Calculated properties

* orthorhombic Ca4TiSiO8 in Cmmm, orthorhombic: SevenNet-0 (machine-learned potential) volume 11.7 Å³ per atom
* monoclinic Cu2HgSnS3Se in Cm, monoclinic: PET-OMAD-S (machine-learned potential) volume 21.6 Å³ per atom
* Nb10Si7 in P-31m: TM volume 15.8 Å³ per atom
* orthorhombic CsNaMgCdBi2 in Pmm2, orthorhombic: MACE-MPA-0 (machine-learned potential) volume 37.3 Å³ per atom
* monoclinic Hf2ZrO in Cc, monoclinic: r2SCAN+D3(BJ) volume 17.2 Å³ per atom
* rhombohedral BaPbSeTe in R3m, rhombohedral: DFT-PBEsol volume 34.6 Å³ per atom
* tetragonal SrCu4Sn2 in I4/mcm, tetragonal, -1.2% biaxial strain in the (001) plane: DFT-PBEsol volume 17.8 Å³ per atom
* rhombohedral NaScS2 in R-3m, rhombohedral, -1.5% uniaxial strain along [11-20]: optPBE-vdW volume 20.2 Å³ per atom
* rhombohedral Ga5P4Sb in R3m, rhombohedral: GFN1-xTB (tight binding) volume 23.7 Å³ per atom
* orthorhombic CaCoOS in Cmc21, orthorhombic: DFT (r2SCAN) volume 16.7 Å³ per atom
* AlB2-type CrB2 in P6/mmm: DFT-PBEsol volume 7.4 Å³ per atom [observed: volume 7.82 Å³/atom (diffraction)]
* orthorhombic V2MnGa in Ama2, orthorhombic: DFT (r2SCAN) volume 12.5 Å³ per atom